Task: estimate the r2SCAN+rVV10 result for Mg9Cr2Sb2Se7 (space group I4/mmm).
Answer: volume per atom 20.7 A^3/atom

Task: estimate the HSE result for CrVO2F (space group Cc).
Answer: theoretical band gap E_g 0.52 eV

Experiment gives Cu2SO4 (Fddd) a formation enthalpy of -179.6 kcal/mol (298 K).
Q: What does r2SCAN+D4 give for orthorhombic dicopper sulfate (Cu2SO4) (space group Fddd)?
A: The E_form is -0.99 eV per atom.

Task: estimate the r²SCAN result for V2(SO4)3 (space group R-3).
Answer: mass density 2.95 g cm⁻³, energy relative to the most stable decomposition products -37 meV per atom and cohesive energy (E_coh) 4.88 eV per atom

Task: estimate the LDA result for hexagonal cobalt monoselenide (CoSe) (space group P63/mmc).
Answer: magnetic moment per atom 0.00 μB/atom

Task: estimate the r²SCAN result for cubic Y3Tl (space group Pm-3m).
Answer: bulk modulus B 49 GPa

Task: estimate the r²SCAN result for cubic sodium aluminum dioxide (NaAlO2) (space group Fd-3m).
Answer: volume per atom 9.2 A^3/atom

Q: What does GGA-PBE give for orthorhombic RbLi3BeO3 (space group Cmcm)?
A: The volume per atom is 10.8 A^3/atom.

Q: What does r2SCAN+rVV10 give for monoclinic HgAu2S2 (space group C2/m)?
A: The volume per atom is 23.9 A^3/atom.

In the lab, YF3 (Pnma) shows a volume of 11.96 Å³/atom (diffraction).
Task: estimate the r2SCAN+rVV10 result for hexagonal yttrium(III) fluoride (YF3) (space group P63/mmc).
Answer: volume per atom 10.8 A^3/atom

Task: estimate the r2SCAN+rVV10 result for orthorhombic Mn2FeTe3 (space group Pmmn).
Answer: mass density 5.47 g cm⁻³, energy relative to the most stable decomposition products 54 meV per atom and cohesive energy (E_coh) 3.59 eV per atom

Q: What does GGA-PBE give for EuBeF4 (space group Cmcm)?
A: The E_form is -3.50 eV per atom.

When Cd(OH)2 (hexagonal, P-3m1) is measured, the formation enthalpy is -560.7 kJ/mol, or -1.162 eV/atom (298 K).
Task: estimate the r2SCAN+D3 result for orthorhombic cadmium dihydroxide (Cd(OH)2) (space group Pmn21).
Answer: E_form -1.16 eV per atom

Q: What does r²SCAN give for cubic TiMnSb (space group F-43m)?
A: The theoretical band gap E_g is 0.00 eV.

Measurements on PdAsS (P213) find a volume of 17.56 Å³/atom (diffraction).
Q: What does GGA-PBE give for cubic PdAsS (space group P213)?
A: The volume per atom is 18.2 A^3/atom.

Q: What does PBE0 give for rhombohedral La2ZnSiO6 (space group R-3)?
A: The theoretical band gap E_g is 6.60 eV.